Calculated properties

## ScLaNi4 (F-43m)
DFT (PBEsol) results
resistivity at 300 K: 37.4 μΩ cm

## TaVPd2Si4 (P4/mmm)
DFT (r2SCAN) results
energy of formation: -0.28 eV per atom

## In3AlN3As (Cm)
Hartree-Fock results
remark: doubtful
calculated band gap: 6.49 eV

## ordered K1.5Na0.5Te (P-4m2)
r2SCAN+D4 results
remark: doubtful: it includes the strain energy of another functional's geometry
energy of formation: -1.15 eV per atom

## wurtzite InSb (P63mc), -4.5% biaxial strain in the (0001) plane
DFT (PBEsol) results
volume: 32.5 Å³ per atom
measured: unstrained InSb (F-43m): volume 34.12 Å³/atom (diffraction)

## CsRbLiInH6 (P3m1)
PET-OMat-S (machine-learned potential) results
shear modulus (Hill average): 8.79 GPa
Young's modulus (Hill average): 22.07 GPa
elastic constant C11: 28.40 GPa
elastic constant C12: 10.41 GPa
elastic constant C13: 1.25 GPa
elastic constant C33: 54.61 GPa

## Ca4TeSeF4 (Cmmm)
DFT (PBEsol) results
volume: 18.1 Å³ per atom

## Al4PAs2Sb (R3m)
MS0 results
calculated smallest direct gap: 1.374 eV

## In5Ga2P3As4 (R3m), at the lattice parameters of In5Ga2P3Sb4
hybrid DFT (HSE06) results
calculated band gap: 0.00 eV

## GaAl2BAs4 (Amm2)
PET-OMAD-S (machine-learned potential) results
elastic Debye temperature: 371.4 K

## K2Cd2OSe2 (C2/m)
evGW@r2SCAN results
calculated band gap: 2.93 eV

## AlTeS (Cmcm), P = 4.5 GPa
DFT (r2SCAN) results
volume: 21.5 Å³ per atom

## SrRu2Ga3 (P6/mmm)
MS2 results
energy of formation: -0.29 eV per atom

## ScHfPtPd (F-43m)
vdW-DF-cx results
calculated band gap: 0.00 eV

## TaMoRu4Pt2 (I4/mmm)
SevenNet-l3i5 (machine-learned potential) results
volume: 15.0 Å³ per atom

## BaCaGe4O10 (P1)
hybrid DFT (HSE06) results
calculated smallest direct gap: 4.280 eV

## Cd2Gd2NiPtGe4 (C222)
DFT (r2SCAN) results
volume: 19.1 Å³ per atom

## Ga2BP3 (P3m1)
WC+SOC results
mean electron mass: 0.38 electron masses

## MgLaGa2 (P4/mmm)
hybrid DFT (HSE06) results
bulk modulus: 55 GPa

## Al4N3P (Pm)
PET-OMat-S (machine-learned potential) results
elastic Debye temperature: 766.8 K

## Ga7P2N2Sb3 (R3m)
SevenNet-l3i5 (machine-learned potential) results
elastic constant C11: 76.85 GPa
elastic constant C12: 83.65 GPa
elastic constant C13: 48.91 GPa
elastic constant C33: 117.0 GPa
elastic constant C44: 21.49 GPa

## In4AlP2Sb3 (R3m)
BEEF-vdW results
volume: 31.6 Å³ per atom

## LaPtSb (P63mc)
DFT (PBEsol) results
volume: 24.5 Å³ per atom

## Ca2HfNbSb4 (P2/m)
DFT (r2SCAN) results
lowest optical phonon at the zone centre (negative if imaginary): 50.11 cm⁻¹

## Os3As2 (P-3m1), +4.5% shear strain between [0001] and [11-20]
DFT (r2SCAN) results
mean distance to the nearest neighbour: 2.428 Å
shortest distance from As to its first shell of neighbours: 2.389 Å
longest distance from As to its first shell of neighbours: 2.669 Å

## Cs2ZnF5 (P4/mmm), under biaxial strain of +1% in the (001) plane
r2SCAN+SOC results
energy relative to the unstrained cell: 0.423 meV/atom
mean in-plane stress, positive in tension: 0.299 GPa

## CuPtNiAl3 (P4mm)
DFT (PBEsol) results
lowest optical phonon at the zone centre (negative if imaginary): 90.41 cm⁻¹

## MgC2 (magnesium acetylide) (P42/mnm), under biaxial strain of +1% in the (001) plane
DFT (PBEsol) results
energy relative to the unstrained cell: 1.724 meV/atom
mean in-plane stress, positive in tension: 2.201 GPa

## AuMg5 (P-62m)
DFT (r2SCAN) results
energy of formation: -0.22 eV per atom

## Pb2HgSeTe2 (P1)
DFT (PBEsol) results
remark: doubtful: the gap is so narrow that the bands may be crossed or inverted
calculated smallest direct gap: 0.606 eV

## NiPtSi4 (P4/mmm)
DFT (PBEsol) results
bulk modulus: 156 GPa

## RbK2ScCl6 (R-3)
DFT (LDA) results
volume: 29.2 Å³ per atom